Computed values

Within PBE, EuAg$_4$Au (space group Cmmm) (remark: doubtful) is found to have a density of states within about 0.4 eV of the Fermi level of 0.944 states/eV per atom and a spin polarisation near the Fermi level of 56.64 %. Within TPSS, tin replacing titanium ($\mathrm{Sn_{Ti}}$) (next to 3 C and 3 N) in Ti$_3$CN$_2$ (space group P-3m1) (sublattice concentration 1/12) is found to have a density of states within about 0.4 eV of the Fermi level of 0.360 states/eV per atom. Cu3ZrZn2 (space group P-3m1) was studied in LDA, where its density of states within about 0.4 eV of the Fermi level equals 0.540 states/eV per atom. Sb substituting for Ti (next to 3 S and 3 Se) in Ti4S2Se3Te3 (space group P3m1) (6.25% Sb) was studied in r2SCAN+rVV10, where its density of states within about 0.4 eV of the Fermi level equals 0.477 states/eV per atom. Zr$_2$TiN$_3$ (space group P2/m) was studied in r2SCAN, where its density of states within about 0.4 eV of the Fermi level equals 0.383 states/eV per atom. Within PBE+D3(BJ), a neutral Pt vacancy (site 3 of 4) in PtSSe (space group P3m1) (36-atom cell) is found to have a density of states within about 0.4 eV of the Fermi level of 0.302 states/eV per atom. In experiments on Sn (Fd-3m), the C11 is 69 GPa (semiconducting form), the C12 is 29.3 GPa (gray tin, 300 K) and the C44 is 32 GPa (inelastic neutron scattering data). In experiments on Sn (I41/amd), the Young's modulus is 55 GPa (298 K). In experiments on Sn (tetragonal, I41/amd), the shear modulus is 18 GPa (298 K). diamond cubic elemental tin was studied in PBEsol, where its density of states within about 0.4 eV of the Fermi level equals 0.088 states/eV per atom, its shear modulus (Hill average) equals 21.86 GPa, its Young's modulus (Hill average) equals 55.82 GPa, its elastic constant C11 equals 62.11 GPa, its elastic constant C12 equals 31.38 GPa and its elastic constant C44 equals 27.69 GPa. Within r2SCAN, a neutral vacant gold site ($\mathrm{Va_{Au}}$) in L12 Cu$_3$Au (32 atoms/cell) is found to have a density of states within about 0.4 eV of the Fermi level of 0.277 states/eV per atom. Chromium replacing molybdenum ($\mathrm{Cr_{Mo}}$) (site 2 of 2) in Mo$_3$Fe$_3$Al$_2$C$_2$ (space group P-4m2) (x_Cr = 16.7%) was studied in PBE, where its density of states within about 0.4 eV of the Fermi level equals 0.853 states/eV per atom, its spin polarisation near the Fermi level equals -21.68 %, its net spin moment of the cell equals 10.63 μB and its largest spin moment on one atom equals 1.669 μB. Within PBE, neutral antisite selenium on the tellurium sublattice ($\mathrm{Se_{Te}}$) in Cr$_2$SeTe (space group P-3m1) (32 atoms/cell) is found to have a density of states within about 0.4 eV of the Fermi level of 0.536 states/eV per atom, a spin polarisation near the Fermi level of 62.14 %, a net spin moment of the cell of 62.93 μB and a largest spin moment on one atom of 3.675 μB. Phosphorus replacing carbon ($\mathrm{P_{C}}$) in ZrNbCN (space group P4/mmm) (at a (001) biaxial strain of +3.6% (ordered structure's axes), site fraction 1/8) was studied in PBEsol, where its density of states within about 0.4 eV of the Fermi level equals 0.372 states/eV per atom. Tantalum replacing tungsten ($\mathrm{Ta_{W}}$) in hP12-tungsten diboride (space group P6$_3$/mmc) (x_Ta = 25%) was studied in r2SCAN, where its density of states within about 0.4 eV of the Fermi level equals 0.254 states/eV per atom. CaCl2-type vanadium(IV) oxide (space group Pnnm) was studied in PBE, where its density of states within about 0.4 eV of the Fermi level equals 0.545 states/eV per atom, its spin polarisation near the Fermi level equals 85.42 % and its largest spin moment on one atom equals 1.051 μB. Within r2SCAN+rVV10, neutral antisite selenium on the tellurium sublattice ($\mathrm{Se_{Te}}$) in Pt$_2$S$_2$SeTe (space group P3m1) (24 atoms/cell) is found to have a density of states within about 0.4 eV of the Fermi level of 0.200 states/eV per atom. Tantalum replacing niobium ($\mathrm{Ta_{Nb}}$) (site 1 of 2) in NbTiSiGe (space group Pmmm) (x_Ta = 25%) was studied in PBE+SOC, where its density of states within about 0.4 eV of the Fermi level equals 0.510 states/eV per atom. Within LDA, a neutral vacant carbon site ($\mathrm{Va_{C}}$) in Si$_2$CGe (space group P-4m2) ((001) biaxial strain ε = -1% (indexed on the ordered crystal's axes), 32 atoms per cell) is found to have a density of states within about 0.4 eV of the Fermi level of 0.254 states/eV per atom. Within r2SCAN, AuLi$_3$ (space group Fm-3m) is found to have a density of states within about 0.4 eV of the Fermi level of 0.308 states/eV per atom. Within PBE, a neutral Al vacancy in RhCuAl2 (space group P4/mmm) (32-atom cell) is found to have a density of states within about 0.4 eV of the Fermi level of 0.340 states/eV per atom. Within LAK, a neutral N interstitial in SrAl4 (space group I4/mmm) (25-atom cell) is found to have a density of states within about 0.4 eV of the Fermi level of 0.217 states/eV per atom. Within r2SCAN, TaNb$_2$MoAl$_{12}$ (space group Pmmm) is found to have a density of states within about 0.4 eV of the Fermi level of 0.231 states/eV per atom. Within revTPSS, Mo2AlC MAX phase (space group P63/mmc) is found to have a density of states within about 0.4 eV of the Fermi level of 0.576 states/eV per atom. Within GFN1-xTB (tight binding), boron replacing carbon ($\mathrm{B_{C}}$) in Si$_3$C$_2$Ge (space group I-4m2) (sublattice concentration 1/10) is found to have a density of states within about 0.4 eV of the Fermi level of 0.128 states/eV per atom. Within r2SCAN, C substituting for N (next to 1 Hf, 3 Ti and 2 Zr) in HfZrTi4N6 (space group C2/m) (16.7% C) is found to have a density of states within about 0.4 eV of the Fermi level of 0.351 states/eV per atom. Within GFN1-xTB (tight binding), antimony replacing selenium ($\mathrm{Sb_{Se}}$) (next to 2 Nb and 1 W) in NbW$_2$MoSe$_8$ (space group Pmm2) (x_Sb = 12.5%) (remark: doubtful: the average over energy may be far from the value at the Fermi level itself, and can even change the other way) is found to have a density of states within about 0.4 eV of the Fermi level of 0.409 states/eV per atom. Within r2SCAN, silicon replacing carbon ($\mathrm{Si_{C}}$) in TaWC (space group P3m1) (sublattice concentration 1/9) is found to have a density of states within about 0.4 eV of the Fermi level of 0.340 states/eV per atom. A neutral oxygen interstitial ($\mathrm{O_{i}}$) in 2H-tantalum(IV) selenide (24 atoms/cell) was studied in PBE+D3(BJ), where its density of states within about 0.4 eV of the Fermi level equals 0.474 states/eV per atom. Within PBE, cesium replacing potassium ($\mathrm{Cs_{K}}$) (site 2 of 2) in KO$_3$ (potassium ozonide) (space group I4/mcm) (sublattice concentration 1/8) (remark: doubtful) is found to have a density of states within about 0.4 eV of the Fermi level of 0.664 states/eV per atom. A substitutional arsenic impurity ($\mathrm{As_{Sb}}$) in rhombohedral elemental antimony (sublattice concentration 1/32) was studied in r2SCAN (remark: doubtful), where its density of states within about 0.4 eV of the Fermi level equals 0.141 states/eV per atom. Within r2SCAN, WMoN$_2$ (space group P3m1) is found to have a density of states within about 0.4 eV of the Fermi level of 0.657 states/eV per atom. Cr$_2$AlB$_2$ MAB phase was studied in LDA, where its density of states within about 0.4 eV of the Fermi level equals 0.512 states/eV per atom. Within r2SCAN, ZrC (zirconium monocarbide) (space group Immm) is found to have a density of states within about 0.4 eV of the Fermi level of 0.140 states/eV per atom. Mg$_4$P$_2$Se (space group P4/mmm) was studied in LDA, where its density of states within about 0.4 eV of the Fermi level equals 0.391 states/eV per atom.